We ran r2SCAN meta-GGA on the Ba-Pt-In-Ga compound Ba2Pt4InGa3 (space group P-4m2) and found that its V/N is 21.8 Å³/atom.
When LiTlPbF4 (lithium thallium lead fluoride) (space group P21/m) is calculated with r2SCAN meta-GGA, the V/N is 17.1 Å³/atom.
When hafnium tetrabromide (space group P2/c) is calculated with r2SCAN+rVV10, the V/N is 31.7 Å³/atom.
We ran r2SCAN meta-GGA on Sc2Au2GeSi (space group Pm) and found that its V/N is 19.8 Å³/atom.
We ran r2SCAN meta-GGA on Sr2Ir3PtAs4 (strontium iridium platinum arsenide) (space group P-4m2) and found that its V/N is 19.1 Å³/atom.
We ran r2SCAN meta-GGA on Ni9CuZn2 (space group P4/mmm) and found that its V/N is 10.9 Å³/atom.
When Eu4N2BrCl (space group P-6m2) is calculated with r2SCAN meta-GGA, the V/N is 21.7 Å³/atom.
We ran r2SCAN meta-GGA on the Ta-Pd-Al compound TaPd6Al (space group P4/mmm) and found that its V/N is 14.8 Å³/atom.
We ran r2SCAN+rVV10 on CsMgScSe3 (cesium magnesium scandium selenide) (space group P21/m) and found that its V/N is 29.9 Å³/atom.
When LiBrO3 (space group P21) is calculated with r2SCAN+rVV10, the V/N is 14.8 Å³/atom.
When ZnNb2Se4 (space group C2/m) is calculated with r2SCAN meta-GGA, the V/N is 20.2 Å³/atom.
We ran r2SCAN+rVV10 on the Ba-Rh-Bi compound BaRh2Bi2 (space group Fddd) and found that its V/N is 26.2 Å³/atom.
When the La-Au-Zn compound LaAu3Zn9 (space group C2/m) is calculated with r2SCAN meta-GGA, the V/N is 16.9 Å³/atom.
We ran r2SCAN meta-GGA on the La-Ni-Zn compound LaNi3Zn2 (space group P6/mmm) and found that its V/N is 15.2 Å³/atom.
When C12H15NO8S (space group P21) is calculated with r2SCAN+rVV10, the V/N is 9.2 Å³/atom.
When NaFe(PO4)F (space group Pbcn) is calculated with r2SCAN+U, the V/N is 12.8 Å³/atom. In the lab, NaFe(PO4)F (Pbcn) shows a volume of 12.87 Å³/atom (293 K, diffraction).
When Ru4Si3 (space group Pnma) is calculated with r2SCAN meta-GGA, the V/N is 12.7 Å³/atom.
When the Au-Ag-Ga compound Au2AgGa (space group P21/c) is calculated with r2SCAN meta-GGA, the V/N is 17.3 Å³/atom.
When Rb2CeCu2Se4 (rubidium cerium copper selenide) (space group C2/m) is calculated with r2SCAN+rVV10, the V/N is 26.0 Å³/atom.
We ran r2SCAN+rVV10 on In3S4 (indium sulfide) (space group R-3m) and found that its V/N is 22.2 Å³/atom. Experimentally, In3S4 (Fd-3m) has a volume of 22.02 Å³/atom (diffraction).
We ran r2SCAN meta-GGA on the Fe-Ru-Ir compound FeRuIr4 (space group Cmc21) and found that its V/N is 13.8 Å³/atom.
When BaPa4O10 (space group I4/mmm) is calculated with r2SCAN meta-GGA, the V/N is 14.2 Å³/atom.
We ran r2SCAN meta-GGA on the Sc-Co-Rh-Ga compound Sc2CoRhGa4 (space group Amm2) and found that its V/N is 16.0 Å³/atom.
We ran r2SCAN meta-GGA on the La-Sc-Pd compound LaSc2Pd (space group P4/mmm) and found that its V/N is 23.8 Å³/atom.